At the DFT-LDA level, In₃Zr₅HfN₃ (Cm, #8) shows a density of states within about 0.4 eV of the Fermi level of 0.413 states/eV per atom.

At the r²SCAN level, BiNa₂KBr₆ (R3, #146) shows a volume of 33.9 Å³/atom.

At the MS-PBEl level, ZrNaKCl₆ (I4̄, #82) (remark: doubtful: it relaxed to a cell whose proportions differ from the given one's by over 8%) shows a formation energy of -1.90 eV/atom.

According to DFT-LDA, SnInAs (F4̄3m, #216) has a volume of 27.7 Å³/atom.

At the HSE level, In5N3As2 (C2) (remark: doubtful: the step to a band edge, which was taken from another method's bands, may not hold here) shows a calculated band gap of 0.00 eV.

According to r2SCAN+D4, CsAlS2 (Ama2) (remark: doubtful: it includes the strain energy of another functional's geometry) has a formation energy of -1.56 eV/atom.

According to TPSS, Sn₂Hf₂O (P3̄m1, #164) has a volume of 19.7 Å³/atom.

At the AM05 level, ordered Ge₀.₅SiSn₀.₅C (I4̄m2, #119) shows a formation energy of 0.46 eV/atom.

According to GGA-PBEsol, AlHfTi₆ (P6̄m2, #187) (ε_biax = -0.5% in the (0001) plane) has a volume of 17.1 Å³/atom.

According to GGA-PBEsol, ordered CGe₀.₅Si₄.₅ (P3m1, #156) has a formation energy of 0.30 eV/atom.

At the AM05 level, GaAuHf₄ (I422, #97) shows a volume of 19.5 Å³/atom.

At the GGA-PBEsol level, W2AlC (P63/mmc) (-0.75% biaxial strain in the (10-10) plane) shows a volume of 12.9 Å³/atom.

At the evGW0@r2SCAN level, caesium azide (R3̄m, #166) shows a calculated band gap of 6.71 eV.

According to MACE-MPA-0 (machine-learned potential), Pt₄Ru (R3̄m, #166) has a shear modulus (Hill average) of 78.69 GPa, a Young's modulus (Hill average) of 215.3 GPa, an elastic constant C11 of 423.6 GPa, an elastic constant C12 of 220.2 GPa, an elastic constant C13 of 188.3 GPa and an elastic constant C33 of 407.0 GPa.

According to CAM-B3LYP, ordered Hg₀.₇₅Cd₀.₂₅Se (R3m, #160) has a calculated smallest direct gap of 2.182 eV.

At the DD-RSH-CAM level, zinc-blende BeSe (F-43m) (+4.5% shear strain between [001] and [110]) shows a calculated band gap of 3.73 eV. Measurements on unstrained BeSe (F-43m) find a band gap of 4.2 eV.

At the GGA-PBEsol level, KRbTl2O2 (Cm) shows a volume of 24.1 Å³/atom.

At the HSE level, AlPtRh₂ (P4/mmm, #123) shows a calculated band gap of 0.00 eV.

At the vdW-DF3-opt1 level, ordered Cd₀.₅Hg₀.₅S₀.₂₅Te₀.₇₅ (P3m1, #156) shows a formation energy of -0.26 eV/atom.

At the GFN1-xTB (tight binding) level, ZrS3 (P21/m) (+3% uniaxial strain along [010]) (remark: doubtful: it relaxed to a cell whose proportions differ from the given one's by over 8%) shows a lowest optical phonon at the zone centre (negative if imaginary) of 78.64 cm⁻¹.

At the rSCAN level, zincblende lithium iodide (F4̄3m, #216) shows a volume of 33.2 Å³/atom. As measured, LiI (Fm-3m) has a volume of 27.00 Å³/atom (diffraction).

According to PET-MAD-S 1.6 (machine-learned potential), TlCdInCl6 (P312) has a shear modulus (Hill average) of 6.49 GPa, a Young's modulus (Hill average) of 17.45 GPa, an elastic constant C11 of 37.42 GPa, an elastic constant C12 of 20.52 GPa, an elastic constant C13 of 13.54 GPa and an elastic constant C33 of 17.07 GPa.

According to GGA-PBEsol, Y₂MgF₈ (C2/m, #12) (+3% uniaxial deformation along [010]) (remark: without LO-TO splitting) has a highest zone-center phonon of 599 cm-1.

At the HSE level, wurtzite cadmium monoxide (P6₃mc, #186) (ε_biax = +3% in the (101̄0) plane) shows a volume of 16.6 Å³/atom. Measurements on unstrained CdO (Fm-3m) find a volume of 12.94 Å³/atom (diffraction).

At the GW (G0W0@r2SCAN) level, Cd₂Cs₂SSe₂ (C2/m, #12) ((100) biaxial strain, ε∥ = +2%, ε⊥ = 0) shows a calculated band gap of 2.64 eV.

According to GGA-PBEsol, AuSi₂P₃ (Imm2, #44) has a formation energy of -0.16 eV/atom.

At the GGA-PBEsol level, VZrP (I4/mmm, #139) shows a bulk modulus of 187 GPa.

At the MACE-MPA-0 (machine-learned potential) level, RhAuS₂ (R3̄m, #166) shows a lowest optical phonon at the zone centre (negative if imaginary) of 74.16 cm⁻¹.

At the r²SCAN level, Ga₂CuTa (P4/mmm, #123) shows a volume of 14.6 Å³/atom.

At the r²SCAN level, Ni₄Ta (I4/m, #87) shows a formation energy of -0.22 eV/atom.

According to HSE, ordered BaRh₂GeAs₀.₅P₀.₅ (Amm2, #38) has a formation energy of -1.01 eV/atom.

At the GGA-PBEsol level, Cd₃PClI₂ (Pm, #6) shows a formation energy of -0.58 eV/atom.